Calculated properties

KLi2Sb (Pmmn) by PBEsol => formation energy per atom -0.57 eV per atom
FrKTiCl₆ (#216) by HSE06 => calculated E_g 3.65 eV
2H-TaS2 (P63/mmc), +3% uniaxial strain along [11-20] by BEEF-vdW => V/N 21.4 Å3/atom [expt.: unstrained TaS2 (P63/mmc): volume = 19.18 Å³/atom (diffraction)]
HfNbSi₂O₇ (#5) by LDA (remark: doubtful: it includes the strain energy of another functional's geometry) => formation energy per atom -2.99 eV per atom
WMo2 (P-1), -1.5% biaxial strain in the (010) plane by r2SCAN => V/N 15.5 Å3/atom
RbHgBiCl₆ (#149) by LAK => electron effective mass 1.00 m₀
EuLiSF (#129) by HSE06 => formation energy per atom -2.62 eV per atom
Mg₃Se₂Te (#44) by PET-MAD-S 1.6 (machine-learned potential) => formation energy per atom -1.33 eV per atom
Cs₃Au₂Br (#71), pressurized to 2 GPa by HSE06 => calculated E_g 2.95 eV
ZrAgAl (P-6m2) by BLYP => formation energy per atom -0.30 eV per atom
wurtzite beryllium sulphide, -0.75% biaxial strain parallel to (11-20) by SCAN0 => calculated E_g 5.51 eV [expt.: unstrained BeS (F-43m): band gap = 5.5 eV]
Ti4IrZn (P4/mmm) by optB88-vdW => formation energy per atom -0.45 eV per atom
Ti3MoSi2 (P-3m1), on the lattice of Ti3MoAl2 by PBEsol => electronic density of states near the Fermi level (within about 0.2 eV) 0.812 states/eV per atom, orientationally averaged unscreened plasma frequency 3.237 eV, Drude ħω_p (ab-plane component) 2.893 eV, ħω_p,c 3.833 eV, direction-averaged ρλ 13.85 10⁻¹⁶ Ω m², basal-plane ρλ 16.39 10⁻¹⁶ Ω m²
NiRuAl₂ (#119) by PBEsol => lowest zone-center optical phonon frequency (negative if imaginary) 160.7 cm⁻¹
BiSbSeTe₂ (#10), uniaxial strain ε = -1.5% along [010] by r²SCAN+D3(BJ) => E_strain 1.447 meV per atom, uniaxial stress (+ tensile, − compressive) -0.968 GPa
Ag₂PbBr₄ (#12) by PBEsol => calculated E_g 2.19 eV
chalcopyrite silver gallium diselenide, pressurized to 6 GPa by r2SCAN => V/N 22.8 Å3/atom [expt.: AgGaSe2 (I-42d) at ambient pressure: volume = 24.42 Å³/atom (diffraction)]
In₄AsBi₃ (#215) by SG4 (remark: without LO-TO splitting) => ω_max(Γ) 183 cm⁻¹
TiPtS₂Se₂ (#164), pressurized to 4.5 GPa by rVV10 => lowest zone-center optical phonon frequency (negative if imaginary) 48.74 cm⁻¹
two-layer pseudowollastonite (CaSiO3) (C2/c), +2% biaxial strain in the (001) plane by r2SCAN => E_strain 3.772 meV per atom, half-trace of the in-plane stress tensor (compression negative) 2.232 GPa
SnPbS₂ (#6) by rVV10 (remark: doubtful: the cells may differ in a second way, such as a distortion that only some of them made, so their differences needn't come from the stated change) => calculated E_g 0.61 eV [expt.: SnPbS2 (Pnma): optical gap = 1.05 eV]
GaBAs₂ (#156) by r2SCAN => V/N 18.1 Å3/atom
Ca₆SnO₈ (#225), pressurized to 4.5 GPa by r2SCAN => lowest zone-center optical phonon frequency (negative if imaginary) 136.6 cm⁻¹, lattice thermal conductivity at 300 K, averaged over x, y and z 12.49 W/mK, average lattice thermal conductivity of the isotopically pure crystal at 300 K 12.72 W/mK
ScAl₂N₃ (#187), uniaxial strain ε = -0.75% along [1-100] by r2SCAN => lowest zone-center optical phonon frequency (negative if imaginary) 116.9 cm⁻¹
ZnAu (#166), superlattice with 4/4 periodicity by PBEsol => electronic density of states near the Fermi level (within about 0.4 eV) 0.289 states/eV per atom
TiRh₅ (#65) by BEEF-vdW => electronic density of states near the Fermi level (within about 0.2 eV) 1.143 states/eV per atom
HgHfPd (P4/nmm) by r2SCAN => V/N 19.4 Å3/atom
Y₆Zn₄InGa (#12) by PET-OMAD-S (machine-learned potential) => V/N 22.5 Å3/atom
Lu2Ru3Pt (R-3m) by HSE06 (remark: without LO-TO splitting) => ω_max(Γ) 264 cm⁻¹
lead tetroxide (#55), +4.5% [010] uniaxial strain, lateral dimensions fixed by r2SCAN => average nearest-neighbor distance 2.240 angstrom, shortest O nearest-neighbour distance 2.188 angstrom, maximum distance from O to its first-shell neighbors 2.580 angstrom
Hf3CuAl3Si2 (P-62m) by PBEsol => lowest zone-center optical phonon frequency (negative if imaginary) 99.82 cm⁻¹
MgCdS2 (I-42d) by r2SCAN => V/N 24.0 Å3/atom